First-principles data

ordered MnSe0.5Te0.5 in C222 by HSE -> largest local spin magnetic moment μ_spin 4.263 μ_B
Mn7Fe4CuO16 in C222 by r²SCAN -> largest local spin magnetic moment μ_spin 4.370 μ_B
Cr2IBr5, sheet, +2% biaxial strain in its plane by r²SCAN+rVV10 -> largest local spin magnetic moment μ_spin 2.844 μ_B
Fe2SiO4 in Fmm2, +6.75% shear strain between [010] and [100] by GGA-PBE -> largest local spin magnetic moment μ_spin 3.425 μ_B [observed: unstrained Fe2SiO4 (Pnma): ordered moment = 4.4 μB (single crystal, for Fe, single-crystal neutron diffraction)]